DFT results

## rhombohedral S
revTPSS results
remark: it relaxed far from the starting structure
atomic volume: 36.6 Å³/atom
experiment: volume 23.56 Å³/atom (183 K, diffraction)

## Cr₂₃C₆ (Fm-3m, #225)
rVV10 results
atomic volume: 10.3 Å³/atom
experiment: volume 10.41 Å³/atom (diffraction)

## zinc-blende CdSe (F-43m)
B3LYP results
atomic volume: 30.3 Å³/atom
experiment: CdSe (P63mc): volume 28.05 Å³/atom (diffraction)

## Ca₂CuO₃ (Immm, #71)
vdW-DF2 results
atomic volume: 13.3 Å³/atom
experiment: volume 12.56 Å³/atom (diffraction)

## MnGeAs2 (I-42d)
vdW-DF3-opt2 results
atomic volume: 23.1 Å³/atom

## SrCd₂Sb₂ (P-3m1, #164)
r2SCAN-L results
atomic volume: 31.0 Å³/atom
experiment: volume 30.04 Å³/atom (diffraction)

## L12 LuPd₃
BEEF-vdW results
atomic volume: 17.5 Å³/atom
experiment: volume 16.35 Å³/atom (diffraction)

## Ni (Fm-3m)
r2SCAN, at 300 K with vibrations results
atomic volume: 10.6 Å³/atom
experiment: volume 10.94 Å³/atom (diffraction)

## m-LaVO₄
r2SCANh results
atomic volume: 13.8 Å³/atom
experiment: volume 13.90 Å³/atom (293 K, diffraction)

## BeAlSiO₄(OH) (P2₁/c, #14)
optB86b-vdW results
atomic volume: 8.8 Å³/atom
experiment: volume 8.67 Å³/atom (diffraction)

## tetragonal TlSe
r2SCAN+D4 results
atomic volume: 29.5 Å³/atom
experiment: volume 28.02 Å³/atom (diffraction)

## EuGa2Se4 (Fddd)
HSE06+D3 results
atomic volume: 25.2 Å³/atom
experiment: volume 26.18 Å³/atom (diffraction)

## tetragonal CsAuBr3 perovskite (I4/mmm)
HSE06 results
atomic volume: 36.9 Å³/atom

## GdSi (Pnma, #62)
PBE results
atomic volume: 22.4 Å³/atom
experiment: volume 22.12 Å³/atom (diffraction)

## scheelite-type BaMoO4 (I41/a)
rVV10 results
atomic volume: 16.9 Å³/atom
experiment: volume 16.67 Å³/atom (298 K, diffraction)

## EuGe2-type SrGe₂
PBEsol results
atomic volume: 24.7 Å³/atom
experiment: volume 25.11 Å³/atom (diffraction)

## K2CuNbS4 (Fddd)
BLYP results
atomic volume: 29.6 Å³/atom
experiment: volume 26.50 Å³/atom (diffraction)

## Pb7Bi4Se13 (C2/m)
B3LYP results
remark: it relaxed far from the starting structure
atomic volume: 32.5 Å³/atom
experiment: volume 28.80 Å³/atom (300 K, diffraction)

## rhombohedral CrBr₃
LAK results
atomic volume: 28.1 Å³/atom
experiment: volume 25.74 Å³/atom (diffraction)

## AlVTe2O8 (P21/c)
revPBE results
remark: it relaxed far from the starting structure
atomic volume: 16.7 Å³/atom
experiment: volume 13.05 Å³/atom (298 K, diffraction)

## Cs₂Hg₆S₇ (P4₂nm, #102)
PBE results
atomic volume: 29.2 Å³/atom
experiment: volume 27.62 Å³/atom (215 K, diffraction)

## RbCu₂VS₄ (Ama2, #40)
r2SCANh results
atomic volume: 23.0 Å³/atom
experiment: volume 22.71 Å³/atom (293 K, diffraction)

## Pb₄Ga₄GeS₁₂ (P-42₁c, #114)
PBEsol results
atomic volume: 23.0 Å³/atom
experiment: volume 23.43 Å³/atom (293 K, diffraction)

## BaZnF₄ (Cmc2₁, #36)
vdW-DF3-opt2 results
atomic volume: 14.8 Å³/atom
experiment: volume 14.85 Å³/atom (295 K, diffraction)

## chalcopyrite AgGaTe₂
PBE0 results
atomic volume: 30.8 Å³/atom
experiment: volume 29.51 Å³/atom (diffraction)

## Bi₂CdS₄ (C2/m, #12)
optB86b-vdW results
atomic volume: 24.5 Å³/atom

## LiInS2 (Pna21)
AM05 results
atomic volume: 22.9 Å³/atom
experiment: volume 22.43 Å³/atom (diffraction)

## L21 Cu₂NiSn
PBEsol results
atomic volume: 13.3 Å³/atom
experiment: volume 13.26 Å³/atom (diffraction)

## BaCu2GeS4 (P3121)
optB86b-vdW results
atomic volume: 21.6 Å³/atom
experiment: BaCu2GeS4 (P31): volume 21.65 Å³/atom (diffraction)

## YVO4 (I41/amd)
BLYP results
atomic volume: 14.0 Å³/atom
experiment: volume 13.28 Å³/atom (diffraction)

## ICl (P2₁/c, #14)
revTPSS results
remark: it relaxed far from the starting structure
atomic volume: 58.8 Å³/atom
experiment: volume 35.72 Å³/atom (diffraction)

## cubic SrF2 (Fm-3m)
PET-OMATPES (a learned potential that was trained on r2SCAN), at its own relaxed structure and not DFT's results
atomic volume: 16.2 Å³/atom
experiment: volume 16.26 Å³/atom (diffraction)